{"compound": "tetragonal MgNb2Ni3", "space_group": "P4/mmm, no. 123", "system": "+1.6% biaxial strain in the (001) plane, other dimensions held", "method": "HSEsol", "lowest optical phonon at the zone centre (negative if imaginary) [cm⁻¹]": 92.45}
{"compound": "MgYZn2Pb", "space_group": "I-4m2", "method": "r2SCAN+SOC", "formation energy [eV/atom]": -0.30}
{"compound": "9R-BaRuO3", "space_group": "R-3m", "system": "+0.8% uniaxial strain along [0001]", "method": "DFT (PBEsol)", "remark": "without LO-TO splitting", "highest zone-center phonon [cm-1]": 660, "experiment": "unstrained BaRuO3 (9-layer polytype, R-3m): highest zone-centre phonon 625 cm⁻¹ (single crystal, 300 K, Raman scattering)"}
{"compound": "tetragonal H4LuY", "space_group": "P4/mmm, no. 123", "system": "1 + 1 superlattice", "method": "DFT (r2SCAN)", "density of states within about 0.4 eV of the Fermi level [states/eV per atom]": 0.200, "Drude plasma energy (mean over directions) [eV]": 4.872, "Drude plasma energy (in the basal plane) [eV]": 4.867, "Drude plasma energy (along c) [eV]": 4.882, "resistivity times mean free path, ρλ (mean over directions) [10⁻¹⁶ Ω m²]": 14.82, "resistivity times mean free path, ρλ (in the basal plane) [10⁻¹⁶ Ω m²]": 14.69}
{"compound": "Sc2VAlN", "space_group": "P4/mmm", "method": "MACE-MPA-0 (machine-learned potential)", "remark": "without LO-TO splitting", "highest zone-center phonon [cm-1]": 469}
{"compound": "α-IrV", "system": "-1% uniaxial strain along [100]", "method": "hybrid DFT (HSE06)", "density of states within about 0.2 eV of the Fermi level [states/eV per atom]": 0.143, "energy relative to the unstrained cell [meV/atom]": 2.003, "uniaxial stress, positive in tension [GPa]": -4.703}
{"compound": "Cs2TiF4Cl2", "space_group": "C2/m", "system": "+1.6% biaxial strain in the (001) plane, other dimensions held", "method": "DFT (PBEsol)", "static dielectric constant": 6.3}
{"compound": "Nb4InZnC2", "space_group": "P-6m2", "method": "HISS", "density of states within about 0.2 eV of the Fermi level [states/eV per atom]": 0.318}